Calculations on a 2D slab of ReMoSe<sub>4</sub> (on the lattice of MoReS4) with PBE yield a density of states within about 0.2 eV of the Fermi level of 0.380 states/eV per atom.
Calculations on Sn<sub>2</sub>Ni<sub>2</sub>Cu<sub>3</sub>Ag (space group No. 38) (+1.5% biaxial strain in the (010) plane) with optB86b-vdW yield a density of states within about 0.2 eV of the Fermi level of 0.464 states/eV per atom.
With r2SCAN, we obtain for InBNSb (space group No. 160) a density of states within about 0.2 eV of the Fermi level of 0.110 states/eV per atom.
With PBEsol, we obtain for RuAs (space group No. 62) (-2% uniaxial strain along [001]) a density of states within about 0.2 eV of the Fermi level of 0.722 states/eV per atom, an energy relative to the unstrained cell of 2.453 meV/atom and a uniaxial stress, positive in tension of -2.580 GPa.
With r2SCAN, we obtain for W<sub>2</sub>VTa (space group No. 47) (on the lattice of TaTiW2) a density of states within about 0.2 eV of the Fermi level of 0.943 states/eV per atom and a mean Fermi velocity of 4.816 10⁵ m/s.
With PBE, we obtain for NbWCN (space group No. 123) a density of states within about 0.2 eV of the Fermi level of 0.553 states/eV per atom.
With PBE, we obtain for rock-salt AgF (+0.75% biaxial strain in the (001) plane) (remark: doubtful) a density of states within about 0.2 eV of the Fermi level of 0.140 states/eV per atom.
Calculations on B2 ErZn with PBEsol yield a density of states within about 0.2 eV of the Fermi level of 0.958 states/eV per atom, a mean Fermi velocity of 3.443 10⁵ m/s, a spin polarisation near the Fermi level of 9.34 % and a largest spin moment on one atom of 3.109 μB.
With PBE, we obtain for WTiCP (space group No. 160) (+2.4% biaxial strain in the (10-10) plane) a density of states within about 0.2 eV of the Fermi level of 0.551 states/eV per atom and a mean Fermi velocity of 3.754 10⁵ m/s.
With rSCAN, we obtain for L12 Zn<sub>3</sub>Ti (space group No. 221) (on the lattice of VZn3) a density of states within about 0.2 eV of the Fermi level of 0.707 states/eV per atom, a mean Fermi velocity of 3.920 10⁵ m/s, a spin polarisation near the Fermi level of -5.96 % and a largest spin moment on one atom of 0.129 μB.
Calculations on SbSe<sub>3</sub> (space group No. 123) (+3.6% shear strain between [001] and [100]) with PBE yield a density of states within about 0.2 eV of the Fermi level of 0.560 states/eV per atom.
Calculations on PdTiTe<sub>4</sub> (space group No. 164) with r²SCAN+rVV10 yield a density of states within about 0.2 eV of the Fermi level of 0.441 states/eV per atom.
Calculations on CsCl-type MnNi with revPBE yield a density of states within about 0.2 eV of the Fermi level of 0.720 states/eV per atom, a mean Fermi velocity of 3.595 10⁵ m/s, a spin polarisation near the Fermi level of -61.68 % and a largest spin moment on one atom of 3.575 μB.
Calculations on AgFe (space group No. 123) (on the lattice of FePt) with PBEsol yield a density of states within about 0.2 eV of the Fermi level of 0.894 states/eV per atom, a mean Fermi velocity of 3.695 10⁵ m/s, a spin polarisation near the Fermi level of -70.10 % and a largest spin moment on one atom of 2.820 μB.
Calculations on AlNiRu<sub>2</sub> (space group No. 225) (at 6 GPa) with vdW-DF-cx yield a density of states within about 0.2 eV of the Fermi level of 1.095 states/eV per atom and a mean Fermi velocity of 2.791 10⁵ m/s.
Calculations on GeSiCSn (space group Pmm2) (at 20 GPa) with TPSS yield a density of states within about 0.2 eV of the Fermi level of 0.213 states/eV per atom and a mean Fermi velocity of 9.319 10⁵ m/s.
With RPBE, we obtain for AlAuCa<sub>2</sub>O<sub>4</sub> (space group No. 123) a density of states within about 0.2 eV of the Fermi level of 0.189 states/eV per atom.
Calculations on SnSrO<sub>2</sub>S (space group No. 123) (at 3 GPa) with TPSS (remark: doubtful) yield a density of states within about 0.2 eV of the Fermi level of 0.028 states/eV per atom.
Calculations on BaSrRu2O6 (space group Amm2) with PBE yield a density of states within about 0.2 eV of the Fermi level of 0.636 states/eV per atom.
With PBEsol, we obtain for CuO (space group No. 131) (-1.2% biaxial strain in the (001) plane) a density of states within about 0.2 eV of the Fermi level of 0.552 states/eV per atom, a mean Fermi velocity of 3.038 10⁵ m/s, an energy relative to the unstrained cell of 2.168 meV/atom and a mean in-plane stress, positive in tension of -2.370 GPa.
With PBEsol, we obtain for PbIn<sub>2</sub>P<sub>2</sub> (space group No. 63) (+1.6% uniaxial strain along [100], other dimensions held) (remark: doubtful: the k-mesh, or the interpolation on it, may be too coarse) a density of states within about 0.2 eV of the Fermi level of 0.314 states/eV per atom.
Calculations on FeB (space group No. 62) (-0.5% uniaxial strain along [001]) with PBEsol yield a density of states within about 0.2 eV of the Fermi level of 0.787 states/eV per atom, a spin polarisation near the Fermi level of -77.73 %, a largest spin moment on one atom of 1.159 μB, an energy relative to the unstrained cell of 0.233 meV/atom and a uniaxial stress, positive in tension of -2.133 GPa. In the lab, unstrained FeB (Pnma) shows an ordered moment of 1.1 μB (for Fe, 4 K, magnetisation).
With PBEsol, we obtain for a 2D slab of PtHfS<sub>2</sub>Te<sub>2</sub> (remark: doubtful) a density of states within about 0.2 eV of the Fermi level of 0.273 states/eV per atom.
Calculations on InZn<sub>2</sub>PO<sub>2</sub> (space group No. 139) with PBE yield a density of states within about 0.2 eV of the Fermi level of 0.170 states/eV per atom.
With PBE, we obtain for CoNiSn2 (space group Pmm2) a density of states within about 0.2 eV of the Fermi level of 0.571 states/eV per atom, a mean Fermi velocity of 3.027 10⁵ m/s, a spin polarisation near the Fermi level of -51.98 % and a largest spin moment on one atom of 0.525 μB.
With PBEsol, we obtain for CoNi<sub>3</sub>N (space group No. 160) a density of states within about 0.2 eV of the Fermi level of 1.088 states/eV per atom, a spin polarisation near the Fermi level of -15.36 % and a largest spin moment on one atom of 0.279 μB.
Calculations on PbGeCO (space group P3m1) with AM05 (remark: doubtful) yield a density of states within about 0.2 eV of the Fermi level of 0.170 states/eV per atom.
Calculations on ThCu2Sn2 (space group P4/nmm) with PBEsol yield a density of states within about 0.2 eV of the Fermi level of 0.294 states/eV per atom.
Calculations on CrWNbN<sub>3</sub> (space group No. 156) with LDA (VWN) (remark: not the ground state; doubtful) yield a density of states within about 0.2 eV of the Fermi level of 0.612 states/eV per atom.
Calculations on PtRh (space group No. 166) (+3.38% shear strain between [0001] and [11-20]) with SCAN yield a density of states within about 0.2 eV of the Fermi level of 1.535 states/eV per atom, a mean Fermi velocity of 4.659 10⁵ m/s, an energy relative to the unstrained cell of 5.593 meV/atom and a shear stress of 4.200 GPa.
With BLYP, we obtain for OsPbAs<sub>2</sub> (space group No. 160) (at 4 GPa) a density of states within about 0.2 eV of the Fermi level of 0.881 states/eV per atom and a mean Fermi velocity of 3.348 10⁵ m/s.
Calculations on LiAg2Ga (space group Fm-3m) with rSCAN yield a density of states within about 0.2 eV of the Fermi level of 0.260 states/eV per atom and a mean Fermi velocity of 12.68 10⁵ m/s.